DFT results

- CaNiO<sub>6</sub>Si<sub>2</sub> in C2/c, +1% [001] uniaxial strain: GGA-PBE longest Si bond length in the first coordination shell 1.701 Å, average transverse strain -0.210 %
- CsRb in P4/mmm: SevenNet-l3i5 (machine-learned potential) average volume per atom 101.8 Å3/atom
- Fe3Si in Fm-3m, at 20 GPa: GGA-PBE average volume per atom 10.1 Å3/atom; vs observed: Fe3Si (Fm-3m) at ambient pressure: volume 11.24 Å³/atom (diffraction)
- Cd2Sn2S2TeSe in Pmm2, on the lattice of Pb2Sn2S2TeSe: GGA-PBE mean NN distance 2.822 Å, average of the 6 shortest interatomic distances from the Cd site 3.130 Å
- SiTa in P6<sub>3</sub>/mmc: r²SCAN (remark: doubtful) average band velocity magnitude at E<sub>F</sub> 4.070 10⁵ m/s
- ordered Ba0.5Ca0.5TiO3 in P4mm, No. 99: MACE-MPA-0 (machine-learned potential) average volume per atom 12.9 Å3/atom
- BrNNb in Pmn2<sub>1</sub>, +1.5% uniaxial deformation along [100], cell otherwise fixed: r2SCAN+D3(BJ) mean NN distance 2.132 Å, shortest N–neighbor distance in the first coordination shell 1.863 Å, longest N bond length in the first coordination shell 2.077 Å
- CNbSiTa in R3m: GGA-PBEsol density of states within about 0.2 eV of the Fermi energy 0.673 states/eV per atom, average band velocity magnitude at E<sub>F</sub> 4.969 10⁵ m/s
- Al<sub>3</sub>As<sub>2</sub>Sb in I-4m2, -1.5% [001] uniaxial strain: AM05 computed direct band gap 1.169 eV
- VMoGeSi3 in Amm2: PET-MAD-S 1.6 (machine-learned potential) lowest optical phonon frequency at Γ (imaginary shown as negative) 180.0 cm^-1
- hafnium titanate in P4/nbm: r²SCAN cell parameter a 5.045 Å, c lattice constant 4.866 Å, density ρ 7.785 g/cc, mean NN distance 1.920 Å; vs observed: HfTiO4 (Pbcn): density 7.21 g/cm³
- O<sub>2</sub>SSr<sub>3</sub> in P-3m1: r²SCAN computed direct band gap 3.121 eV
- cristobalite-type boron orthophosphate, under biaxial strain of +2.25% in the (001) plane, other dimensions fixed: r²SCAN computed band-gap energy 8.08 eV
- NiPd in P-3m1, -1.5% uniaxial strain along [11-20]: GGA-PBE magnetic moment 0.46 μ_B/atom
- HfTa2Nb2N5 in I4mm: MACE-MPA-0 (machine-learned potential) enthalpy of formation -1.16 eV atom⁻¹
- Fe<sub>3</sub>Mn in Cmmm: AM05 (remark: doubtful: it includes the strain energy of another functional's geometry) enthalpy of formation 0.04 eV atom⁻¹
- manganese(II) telluride in P6<sub>3</sub>/mmc, sheared by +6.75% between the [11-20] and [0001] axes: GGA-PBEsol average band velocity magnitude at E<sub>F</sub> 3.460 10⁵ m/s, max. atomic spin moment m<sub>s</sub> 3.730 Bohr magnetons, strain energy 9.927 meV/atom, shear stress τ 2.248 GPa; vs observed: unstrained MnTe (NiAs type, P63/mmc): ordered moment 5 μB (for Mn)
- NiSi<sub>8</sub>Ti<sub>7</sub> in Pm, under biaxial strain of +2.4% in the (001) plane, other dimensions fixed: r²SCAN mean NN distance 2.488 Å, shortest Ti–neighbor distance in the first coordination shell 2.514 Å, longest Ti bond length in the first coordination shell 2.844 Å
- Al<sub>2</sub>AsSb in R3m: MACE-MPA-0+D3(BJ) (machine-learned potential) average volume per atom 25.5 Å3/atom
- Fe5Co4Pd in P4/mmm, -2% biaxial strain in the (001) plane: EAM (force field) strain energy 2.398 meV/atom, average in-plane stress (tensile positive) -1.335 GPa
- Bi<sub>2</sub>MnSe<sub>4</sub> in C2/m, -1.5% (001) biaxial strain: LDA+U max. atomic spin moment m<sub>s</sub> 4.422 Bohr magnetons; vs observed: unstrained Bi2MnSe4 (C2/m): ordered moment 3.45 μB (single crystal, for Mn, 4.2 K, single-crystal neutron diffraction)
- CdO<sub>4</sub>SnZn in Pmma, +1.5% [001] uniaxial strain: GGA-PBEsol computed direct band gap 0.502 eV
- AgAl in Cmmm: PW91 computed band-gap energy 0.00 eV
- SSeSn<sub>2</sub> in P4/mmm: SevenNet-0 (machine-learned potential) average volume per atom 26.4 Å3/atom